First-principles data

mBEEF run on GaMg4Pt2Sn [No. 187] finished: computed E_gap = 0.00 eV
PBEsol+DMFT run on Ge2NiY6 [No. 189], (10-10)-plane biaxial strain: -2% finished: maximum PM-phase persistent d-shell moment = 0.060 μ_B, largest unscreened (instantaneous) d-shell local moment = 1.045 μ_B, effective mass enhancement = 1.026
MACE-MPA-0 (machine-learned potential) run on CoNb3Ni2Si3 [No. 156] finished: formation enthalpy = -0.15 eV atom⁻¹
r2SCAN run on Br2CsH [No. 140] finished: effective mass of electrons = 0.38 m_0
PBEsol run on Nb2O6Sr [No. 162], (0001)-plane biaxial strain: -2.4% finished: mean biaxial stress (tension positive) = -7.499 GPa
SevenNet-0 (machine-learned potential) run on Co2MnPd5 [No. 65] finished: formation enthalpy = 0.02 eV atom⁻¹
r2SCAN run on ordered SnSe0.5Te0.5, atomically thin sheet, in-plane εxx = εyy = +1.2% finished: ionization energy = 4.36 eV
PBEsol run on Ba2FeO6Sr [No. 87] finished: formation enthalpy = -2.18 eV atom⁻¹
MS0 run on InMg4Se5 [No. 139] (remark: doubtful: it includes the strain energy of another functional's geometry) finished: formation enthalpy = -1.12 eV atom⁻¹
r2SCAN run on Mn6Bi2P [P-62m] finished: atomic volume = 17.5 Å³/atom
revTPSS run on Mg2Ni [No. 140] (remark: doubtful) finished: electronic DOS in a window of about ±0.2 eV centered on the Fermi energy = 0.360 states/eV per atom
r2SCAN run on Co4Ga2MgTa [No. 123], uniaxial strain ∥ [110]: +0.75% finished: average lateral strain = -0.264 %
HSE06 run on rock-salt CdTe [Fm-3m], +1.5% biaxial strain in the (111) plane finished: computed E_gap = 0.00 eV [experiment: unstrained CdTe (zincblende, F-43m): band gap = 1.43 eV (298 K)]
PBEsol run on MnS4SiTl2 [No. 121], at the lattice parameters of Tl2MnSiSe4 (remark: doubtful) finished: orientationally averaged effective hole mass (harmonic average) = 1.548 m_0
rev-vdW-DF2 run on Ga2TeSe [P3m1] finished: atomic volume = 27.7 Å³/atom
PBEsol run on Cs3GaF6 [I4/mmm] finished: atomic volume = 20.8 Å³/atom [experiment: Cs3GaF6 (Fm-3m): volume = 21.08 Å³/atom (diffraction)]
GFN1-xTB (tight binding) run on NbWMoSe6 [Cm], -1% biaxial strain in the (010) plane finished: electronic DOS in a window of about ±0.2 eV centered on the Fermi energy = 0.793 states/eV per atom
PET-MAD-S 1.6 (machine-learned potential) run on Sn2ZnSSe2 [Cmc21] finished: formation enthalpy = -0.56 eV atom⁻¹
mBEEF run on Co5Ni2Si2Ge2 [P3m1] finished: net magnetic moment μ = 0.35 μB/atom
PBEsol run on Pt4Ni3PdAu4Ga4 [I4mm] finished: atomic volume = 14.3 Å³/atom
r²SCAN-L run on BrCl6CsCuK [No. 129] (remark: doubtful: it includes the strain energy of another functional's geometry) finished: formation enthalpy = -1.15 eV atom⁻¹
rev-vdW-DF2 run on I3OP [No. 31], uniaxial strain ∥ [001]: +1% finished: computed direct band gap = 1.820 eV
r2SCAN run on kesterite CdCu2GeSe4, at the lattice parameters of MgCu2GeSe4 finished: photon energy at which the absorption coefficient reaches 10 μm⁻¹ = 1.223 eV, optical reflectivity at a wavelength of 589 nm = 24.29 %, index of refraction at 589 nm = 2.616, extinction coefficient at 589 nm = 0.864, index of refraction at 193 nm = 2.152, extinction coefficient at 193 nm = 1.883
r²SCAN+rVV10 run on Y2Ni4AlGe3 [P-4m2], -3% uniaxial strain along [100] finished: electronic DOS in a window of about ±0.2 eV centered on the Fermi energy = 0.605 states/eV per atom